First-principles data

We ran PBEsol on ordered HgS0.75Se0.25 (space group Pmm2, orthorhombic) and found that its shear modulus (Hill average) is 15.13 GPa, its Young's modulus (Hill average) is 41.75 GPa, its Poisson's ratio (Hill average) is 0.380, its longitudinal speed of sound in a polycrystal is 3.173 km/s, its transverse speed of sound in a polycrystal is 1.397 km/s and its elastic Debye temperature is 158.2 K.
We ran PET-OMat-S (machine-learned potential) on CrW2 (space group C2/m) and found that its bulk modulus is 266 GPa.
When Y3Ba (space group P4/mmm, tetragonal) is calculated with LAK (remark: doubtful: it includes the strain energy of another functional's geometry), the formation energy is 0.2 eV per atom.
In experiments on unstrained BaZrO3 (cubic perovskite, Pm-3m), the smallest direct gap is 4.86 eV (UV-visible transmittance). When BaZrO3 (barium zirconate) (space group I4/mcm, tetragonal) ((001)-plane biaxial strain: +3%) is calculated with PBEsol, the calculated smallest direct gap is 2.951 eV.
We ran PET-MAD-S 1.6 (machine-learned potential) on MoLaN3 (space group Ama2, orthorhombic) and found that its formation energy is -1.1 eV per atom.
We ran PBEsol on Ga2Sc6N (space group Fm-3m, cubic) ((001)-plane biaxial strain: +1%, cell clamped out of plane) and found that its density of states within about 0.2 eV of the Fermi level is 0.840 states/eV per atom, its energy relative to the unstrained cell is 2.367 meV/atom and its mean in-plane stress, positive in tension is 1.927 GPa.
When BeAg2SnS4 (space group I-42m) is calculated with LDA, the formation energy is -0.5 eV per atom.
When AuAg2Y2Ca (space group I4mm, tetragonal) is calculated with MACE-MPA-0 (machine-learned potential) (remark: without LO-TO splitting), the highest zone-center phonon is 169 cm⁻¹.
We ran PET-OMat-S (machine-learned potential) on BiZnCu (space group F-43m, cubic) and found that its lowest optical phonon at the zone centre (negative if imaginary) is 86.71 cm⁻¹.
When WNbSi (space group Fmmm, orthorhombic) is calculated with HSE06, the calculated band gap is 0.0 eV.
When ZnCd3Se3Te (space group Cm, monoclinic) (uniaxial strain ∥ [100]: -1.5%) is calculated with MACE-MPA-0 (machine-learned potential), the lowest optical phonon at the zone centre (negative if imaginary) is 32.42 cm⁻¹.
We ran LDA on RbBrCl2 (space group R-3m) (remark: without LO-TO splitting) and found that its highest zone-center phonon is 285 cm⁻¹.
We ran PBEsol on CuBiSeO (space group P4/nmm, tetragonal) and found that its volume is 17 Å³ per atom.
When Au3Ni (space group C2/m, monoclinic) is calculated with PBEsol, the lattice constant a is 4.901 Å, the lattice constant b is 2.830 Å, the lattice constant c is 9.089 Å, the density is 17.40 g/cm³, the mean distance to the nearest neighbour is 2.671 Å and the mean distance from Ni to its 12 nearest neighbours is 2.725 Å.
We ran MACE-MPA-0 (machine-learned potential) on TaTi2Ni6Al3 (space group Immm) and found that its formation energy is -0.6 eV per atom.
When Hg5MgS3Se3 (space group P3m1, trigonal) is calculated with LDA, the volume is 26 Å³ per atom.
When ordered Sn0.2Si0.8 (space group C2/m, monoclinic) is calculated with PET-OMat-S (machine-learned potential), the formation energy is 0.1 eV per atom.
We ran LDA on GaBAsSb (space group Pmm2, orthorhombic) (at 3 GPa) and found that its calculated band gap is 0.0 eV.
When LiInS2 (space group P3m1) is calculated with PBEsol, the hole mass (harmonic mean over directions) is 0.647 m_e, the shear modulus (Hill average) is 14.90 GPa, the Young's modulus (Hill average) is 40.77 GPa, the elastic constant C11 is 99.01 GPa and the elastic constant C12 is 42.07 GPa.
When GdCuOSe (space group P4/nmm) (+2.25% uniaxial strain along [100]) is calculated with HSE06, the volume is 17 Å³ per atom.
We ran GW (G0W0@HSE06) on TiSiO4 (titanium orthosilicate) (space group Cmmm, orthorhombic) (lattice fixed to that of SnSiO4) and found that its calculated smallest direct gap is 3.053 eV.
We ran HSE06 on Pt4Mn (space group I4/m, tetragonal) (remark: not the ground state) and found that its volume is 15 Å³ per atom.
When Al6Cu2RhPt3 (space group I4mm, tetragonal) ((001)-plane biaxial strain: +2%) is calculated with PBEsol, the volume is 14 Å³ per atom.
We ran MACE-MPA-0 (machine-learned potential) on Mg3TiRh4 (space group P4/mmm) and found that its elastic constant C44 is 71.13 GPa, its Poisson's ratio (Hill average) is 0.295, its longitudinal speed of sound in a polycrystal is 5.453 km/s, its transverse speed of sound in a polycrystal is 2.940 km/s and its elastic Debye temperature is 396.2 K.
When Cu2SrS2 (space group I4/mmm, tetragonal) is calculated with PBEsol (remark: doubtful), the static dielectric constant is 24.
When TlLi2AsBr6 (space group R-3, rhombohedral) is calculated with GAM, the lowest optical phonon at the zone centre (negative if imaginary) is 11.41 cm⁻¹.
We ran PBEsol on YMgZnAl (space group F-43m) (at 1.5 GPa) and found that its calculated band gap is 0.0 eV.
We ran sX-LDA on ZrAgGa2 (space group P4/mmm) (+3% biaxial strain in the (001) plane) and found that its density of states within about 0.2 eV of the Fermi level is 0.310 states/eV per atom and its mean Fermi velocity is 7.446 10⁵ m/s.
We ran LDA on PbB2ZrS3O3 (space group P1, triclinic) and found that its formation energy is -1.8 eV per atom.
We ran PBEsol on AgRb2Sb (space group Cmcm, orthorhombic) (remark: doubtful) and found that its mean electronic relative permittivity is 7.042 and its long-wavelength refractive index (mean over directions) is 2.654.
We ran MS-PBEl on RhRuSrSi2 (space group I-4m2, tetragonal) and found that its volume is 18 Å³ per atom.
When B2 AlPt is calculated with BEEF-vdW, the density of states within about 0.2 eV of the Fermi level is 0.329 states/eV per atom and the mean Fermi velocity is 10.33 10⁵ m/s.